Q: What does DFT (PBEsol) give for YZn6Sb (P4/mmm) (on the lattice of YPd6Sb)?
A: The calculated band gap is 0.0 eV.

Q: What does DFT (PBEsol) give for PdCu4In (Cmmm)?
A: The volume per atom is 13 A^3/atom.

Q: What does CAM-B3LYP give for ScPb2NbO6 (Amm2)?
A: The calculated direct gap Eg,dir is 6.747 eV.
Experiment gives ScPb2NbO6 (alloy, Pm-3m) a band gap of 3.2 eV (optical absorption edge).

Task: estimate the HSE06 hybrid DFT result for TiMoNiAu (P4mm).
Answer: calculated band gap 0.0 eV

Task: estimate the HSEsol+SOC result for NbO (Pm-3m) ((110) plane strained biaxially by +2%).
Answer: calculated band gap 0.0 eV
Experiment gives unstrained NbO (Pm-3m) a band gap of 0 eV (a metal, no gap).

Task: estimate the BLYP result for CoB (Pnma) ((010) plane strained biaxially by +3%).
Answer: volume per atom 8 A^3/atom
Experimentally, unstrained CoB (Pnma) has a volume of 7.86 Å³/atom (diffraction).

Q: What does PET-OMat-S (machine-learned potential) give for Y3ZnNiCuAl3 (P-6)?
A: The polycrystalline shear modulus in the Voigt-Reuss-Hill approximation is 34.51 GPa, the isotropic Young's modulus in the Voigt–Reuss–Hill (VRH) scheme is 90.28 GPa, the single-crystal elastic constant C11 is 121.7 GPa, the single-crystal elastic constant C12 is 40.20 GPa, the single-crystal elastic constant C13 is 72.11 GPa and the single-crystal elastic constant C33 is 93.76 GPa.

Task: estimate the HSE06 hybrid DFT result for ordered MgGe2TeS0.5Se1.5 (Cm).
Answer: calculated band gap 0.7 eV

Task: estimate the DFT (PBEsol) result for NbNi2Si2 (Fmmm).
Answer: volume per atom 13 A^3/atom

Q: What does DFT (PBEsol) give for KGaH (R-3m)?
A: The formation enthalpy is -0.2 eV per atom.

Task: estimate the PBEsol+DMFT result for Z-phase TaCrN (P4/nmm) ((100) plane strained biaxially by +0.5%).
Answer: maximum long-time d-shell magnetic moment in the paramagnetic phase 0.130 μ_B, largest equal-time local magnetic moment of any d shell 1.876 μ_B and quasiparticle mass enhancement 1/Z 1.202

Q: What does r2SCAN meta-GGA give for rhombohedral KNbO3 (R3m) (-1% biaxial strain in the (11-20) plane)?
A: The volume per atom is 13 A^3/atom.
As measured, unstrained KNbO3 (P4mm) has a volume of 12.98 Å³/atom (diffraction).